[DFT-PBEsol] Li8GeO6 (space group R-3) (remark: without LO-TO splitting): top optical phonon = 653 cm⁻¹
[PET-OMat-S (machine-learned potential)] Al2 Co1 Ti1 (space group R-3m, rhombohedral) (remark: without LO-TO splitting): top optical phonon = 332 cm⁻¹
[MACE-MPA-0 (machine-learned potential)] cubic lead zirconate (space group Pm-3m, cubic) (remark: without LO-TO splitting): top optical phonon = 522 cm⁻¹
[optB88-vdW] As1 Br1 Na1 Y1 (space group P4/mmm, tetragonal), -3% (001) biaxial strain, out-of-plane dimension fixed (remark: without LO-TO splitting): top optical phonon = 222 cm⁻¹
[DFT-PBE] ordered Mg2Si0.5Ge0.5 (space group R-3m, rhombohedral), biaxial ε∥ = +1.6%, (0001) plane (remark: without LO-TO splitting): top optical phonon = 280 cm⁻¹
[DFT-PBEsol] Al1 B1 N2 (space group R3m, rhombohedral) (remark: without LO-TO splitting): top optical phonon = 1022 cm⁻¹
[PET-OMat-S (machine-learned potential)] LaIrSi3 (space group I4mm), -3% biaxial strain in the (001) plane (remark: without LO-TO splitting): top optical phonon = 393 cm⁻¹
[DFT-PBE] NaO (sodium peroxide) (space group Immm, orthorhombic), biaxial ε∥ = -3.6%, (010) plane (remark: without LO-TO splitting): top optical phonon = 834 cm⁻¹ [expt.: unstrained NaO (P-62m): highest zone-centre phonon 794 cm⁻¹ (powder, Raman)]
[DFT (LDA)] rutile germanium dioxide (space group P4_2/mnm, tetragonal) (remark: without LO-TO splitting): top optical phonon = 842 cm⁻¹ [expt.: highest zone-centre phonon 873 cm⁻¹ (rutile-type, 300 K, micro-Raman spectroscopy)]
[vdW-DF2] 1T-hafnium diselenide (space group P-3m1, trigonal) (remark: without LO-TO splitting): top optical phonon = 194 cm⁻¹
[Tersoff (force field)] ordered Ge0.75Si0.25 (space group P3m1, trigonal), [1-100], [0001] shear strain component = +5.4% (remark: without LO-TO splitting): top optical phonon = 438 cm⁻¹
[DFT-PBE] O3 Sn2 Zn1, ultrathin sheet (remark: without LO-TO splitting): top optical phonon = 526 cm⁻¹
[DFT-r2SCAN] hcp copper (remark: without LO-TO splitting): top optical phonon = 259 cm⁻¹
[SevenNet-0 (machine-learned potential)] Hg1 Se1 Te1 Zn1 (space group Pmm2, orthorhombic), +1% (100) biaxial strain, out-of-plane dimension fixed (remark: without LO-TO splitting): top optical phonon = 153 cm⁻¹
[DFT-PBEsol] K2O6IBr (space group Cm) (remark: without LO-TO splitting): top optical phonon = 783 cm⁻¹
[DFT-PBEsol] Ga1 In1 O6 Sc2 (space group R3, rhombohedral) (remark: without LO-TO splitting): top optical phonon = 633 cm⁻¹
[PET-MAD-S 1.6 (machine-learned potential)] BAl6PAs6 (space group Imm2) (remark: without LO-TO splitting): top optical phonon = 570 cm⁻¹
[DFT-PBEsol] ordered Sc0.5Ga0.5N (space group P3m1, trigonal) (remark: without LO-TO splitting): top optical phonon = 617 cm⁻¹
[DFT-PBE] Al1 Cr4 Cu1 S8 (space group F-43m, cubic), +1.5% (001) biaxial strain, out-of-plane dimension fixed (remark: without LO-TO splitting): top optical phonon = 377 cm⁻¹
[DFT-PBE] AlN (aluminum nitride), ultrathin sheet, -0.8% in-plane biaxial strain (remark: without LO-TO splitting): top optical phonon = 889 cm⁻¹
[MACE-MPA-0 (machine-learned potential)] Al5 Nb1 (space group R-3c, rhombohedral) (remark: without LO-TO splitting): top optical phonon = 354 cm⁻¹
[Stillinger-Weber (force field)] Zn3Hg3S3TeSe2 (space group P31m) (remark: without LO-TO splitting): top optical phonon = 406 cm⁻¹
[PET-MAD-S 1.6 (machine-learned potential)] Ga5 In1 P6 (space group P3m1, trigonal) (remark: without LO-TO splitting): top optical phonon = 390 cm⁻¹
[MACE-MPA-0 (machine-learned potential)] Hf2 N4 Si1 (space group Fd-3m, cubic) (remark: without LO-TO splitting): top optical phonon = 790 cm⁻¹